Computed values

| formula | space group | system | theory | remark | result | experiment |
|---|---|---|---|---|---|---|
| PdPtRhZr | Pmmm, orthorhombic | - | r2SCAN | - | V/N 16 Å^3/atom | - |
| CoFe7 | Fm-3m | - | PET-OMat-S (machine-learned potential) | - | V/N 11 Å^3/atom | - |
| hexagonal-diamond Ge | P63/mmc | -3% uniaxial strain along [1-100] | B3LYP | - | theoretical VBM–CBM gap 0.8 eV | - |
| 3R-molybdenum diselenide | - | uniaxial strain ε = +1.5% along [11-20] | PET-OMAD-S+D3(BJ) (machine-learned potential) | - | elastic strain energy 2.035 meV atom⁻¹; uniaxial normal stress (compression negative) 2.386 GPa | - |
| LiAg4I5 | R-3m, rhombohedral | - | HISS+SOC | - | theoretical direct band gap 2.554 eV | - |
| CsCaI3 | Cmcm | - | LDA | - | theoretical direct band gap 3.393 eV | - |
| ZrSn2O6 | P-31m | - | PBEsol | - | theoretical direct band gap 3.139 eV | - |
| GaB2P2Sb | P3m1 | - | MS0 | - | V/N 17 Å^3/atom | - |
| Rb2H2Te | C2/c, monoclinic | - | mBEEF | doubtful | hole effective mass mh* harmonically averaged over directions 3.768 m_e | - |
| BiCuRb2 | Cmcm, orthorhombic | - | HSE06 | - | theoretical VBM–CBM gap 1.1 eV | - |
| AuK5I4 | I4/mmm, tetragonal | - | LDA | - | V/N 39 Å^3/atom | - |
| CsCl-type RuV | - | - | rev-vdW-DF2 | - | V/N 13 Å^3/atom | volume 13.37 Å³/atom (diffraction) |
| In2Ir | P-62m, hexagonal | - | rev-vdW-DF2 | - | V/N 20 Å^3/atom | - |
| boron nitride | P-6m2, hexagonal | - | optB86b-vdW | - | theoretical direct band gap 4.410 eV | BN (hexagonal (layered), P63/mmc): smallest direct gap 6.42 eV (film, 300 K, photocurrent excitation spectroscopy) |
| lithium zinc bromide | P-42m, tetragonal | - | HSE06 | - | theoretical VBM–CBM gap 5.0 eV | - |
| ZrHf2S2Se4 | C2/m, monoclinic | - | DD-RSH-CAM | - | theoretical VBM–CBM gap 1.4 eV | - |
| CaAsH | P21/m, monoclinic | lattice parameters set to SrAsH values | PBEsol+SOC | without LO-TO splitting | highest optical phonon frequency at Γ 1872 cm⁻¹ | - |
| K2SrSiS3Se | P1, triclinic | - | r2SCAN | - | lowest Γ-point phonon frequency excluding acoustic modes (imaginary reported as negative) 66.66 cm⁻¹; ⟨ε∞⟩ 3.950; polarization-averaged long-wavelength refractive index 1.987 | - |
| CuBaP | P63/mmc, hexagonal | - | HSE06 | - | lowest Γ-point phonon frequency excluding acoustic modes (imaginary reported as negative) 71.24 cm⁻¹ | - |
| aluminum diboride | P6/mmm, hexagonal | - | HSE06 | - | density of states within about 0.2 eV of the Fermi energy 0.106 states/eV per atom | - |
| RuMoBaAs2 | I-4m2, tetragonal | - | optB86b-vdW | doubtful: it includes the strain energy of another functional's geometry | E_form -0.5 eV atom⁻¹ | - |
| Mg3BiClI2 | Pm | - | LDA+SOC | - | V/N 35 Å^3/atom | - |
| Re3Ga | Fm-3m | - | LDA | - | bulk modulus K 331 GPa | - |
| Ta2W2Mo | I4mm | +3% uniaxial strain along [100], other dimensions held | EAM (force field) | - | elastic strain energy 15.96 meV atom⁻¹; uniaxial normal stress (compression negative) 9.872 GPa | - |
| Mo5W2V | I4/mmm, tetragonal | - | PBEsol | - | bulk modulus K 281 GPa | - |
| dititanium nitride | P63/mmc, hexagonal | - | r2SCAN | - | E_form -1.0 eV atom⁻¹ | Ti2N (P42/mnm): formation enthalpy -397.4 kJ/mol (handbook value quoted as experimental) |
| C6Br4O6Ru2 | C2/m, monoclinic | - | LDA | - | theoretical direct band gap 2.053 eV | - |
| Ca4PbTe5 | I4/mmm | +1.8% shear strain between [100] and [001] | r2SCAN | - | theoretical direct band gap 1.611 eV | - |
| RbLiZnS2 | C2/c | - | HSE06 | - | theoretical VBM–CBM gap 3.8 eV | - |
| MgGe2HgTe4 | P2/m, monoclinic | lattice parameters set to MgSn2HgTe4 values | vdW-DF3-opt1 | - | theoretical VBM–CBM gap 0.0 eV | - |
| PbB2S3F2 | P31m, trigonal | - | BEEF-vdW | - | V/N 18 Å^3/atom | - |
| Zn4SiGeO8 | F-43m | - | PET-MAD-S 1.6 (machine-learned potential) | - | longitudinal wave velocity of the polycrystalline aggregate 7.107 km/s; aggregate shear-wave velocity VS 3.609 km/s; θD from the mean sound velocity 559.9 K | - |